Calculated properties

- InAl3SbAs3 (No. 25): BEEF-vdW electron effective mass m* 0.07 m₀
- KLiSn4Br10 (No. 97): DFT (r2SCAN) (remark: doubtful) electron effective mass m* 0.43 m₀
- CAsF5N2OSe2 (P21/c), on the lattice of CAsF5N2OS2: HSE06+D3 electron effective mass m* 4.28 m₀
- C17H10N5O8S4 (P-1): PBEsol+D3(BJ) (remark: doubtful) electron effective mass m* 6.83 m₀
- NaAs3O4I2 (Amm2), at 8 GPa: hybrid DFT (HSE06) electron effective mass m* 0.35 m₀
- Ga2O2ClBr (No. 25): HSE06+D3 electron effective mass m* 0.33 m₀
- C6H4BrNO2 (No. 2), at 1.5 GPa: r2SCAN+D3(BJ) (remark: doubtful) electron effective mass m* 1.23 m₀
- ClF5 (No. 36): GLLB-SC electron effective mass m* 4.51 m₀
- In3AlP3As (No. 156), -2.25% biaxial (0001) strain at constant perpendicular cell length: DFT (r2SCAN) electron effective mass m* 0.11 m₀
- wurtzite InP (No. 186), +2.25% [0001]/[1-100] shear strain: hybrid DFT (HSE06) electron effective mass m* 0.09 m₀ [measured: InP (P63mc): electron mass 0.078 m_e (nanostructure, along c, magneto-photoluminescence up to 29 T)]
- TlAgCdS2 (No. 13): DFT (PBEsol) electron effective mass m* 0.40 m₀
- LaLuV2O8 (No. 119), ε_biax = -0.8% in the (100) plane: DFT (PBEsol) electron effective mass m* 1.14 m₀